DFT results

| compound | space group | theory | remark | result | observed |
|---|---|---|---|---|---|
| Tl$_3$VI$_6$ | R3 | a learned potential, harmonic, on a structure that the potential relaxed and DFT didn't | - | lowest optical phonon at Γ (negative if imaginary) by a learned potential 26 cm⁻¹; highest phonon at Γ without the LO shift by a learned potential 202 cm⁻¹; lowest phonon among the waves that double the cell (negative if imaginary) by a learned potential 5 cm⁻¹; most imaginary phonon (negative, or 0 if there is none) by a learned potential -7 cm⁻¹; top of the phonon spectrum by a learned potential 223 cm⁻¹ | - |
| EuIrSi | Pnma | r²SCAN | - | volume 18.6 Å³/atom | - |
| ThCr2Si2-type LaCo$_2$P$_2$ | - | PBE | - | largest atomic moment 0.44 μB; magnetisation 0.13 T; size of the spin polarisation at Fermi level 37 %; lead of parallel spins over the best other order 0.0 meV per magnetic atom | ordered moment 0.44 μB (for Co, by neutron diffraction, on a polycrystal), net moment 0.184 μB/atom (at 2 K, from Arrott plots of the magnetisation, on a single crystal) |
| RbPdCrF6 | F-43m | HSE06 | - | largest atomic moment 2.48 μB; magnetisation 0.42 T; lead of parallel spins over the best other order 18 meV per magnetic atom | - |
| KNaMn$_2$O$_4$ | P2$_1$/m | r2SCAN+U+rVV10 | - | density 4.10 g/cm³ | - |
| CoPt$_2$S$_4$ | Fd$\bar{3}$m | r²SCAN | - | largest atomic moment 1.57 μB; magnetisation 0.00 T; size of the spin polarisation at Fermi level 0.0 %; lead of parallel spins over the best other order -15 meV per magnetic atom | - |
| Cs$_2$CaNiF$_6$ | Fm$\bar{3}$m | r²SCAN | the magnetic order is undecided | net moment 0.00 μB/atom | - |
| Ti$_3$N | P6$_3$22 | PBEsol with the coupling to phonons | - | Sommerfeld coefficient γ 4.00 mJ/(mol K²) | - |
| Hg$_3$Te$_2$Cl$_2$ | I2$_1$3 | PBE | - | density 6.80 g/cm³; energy above competing phases -27 meV/atom; cohesive energy 1.61 eV/atom | density 7.12 g/cm³ (powder) |
| LiAcGeO4 | I-4 | r²SCAN | - | density 6.31 g/cm³; cohesive energy 5.59 eV/atom | - |
| anti-Ruddlesden-Popper Sr$_4$Sb$_2$O | I4/mmm | PBE | - | energy of formation -1.58 eV/atom | - |
| CsMgPdF$_5$ | Cmcm | r2SCAN+rVV10 | - | energy of formation -2.72 eV/atom | - |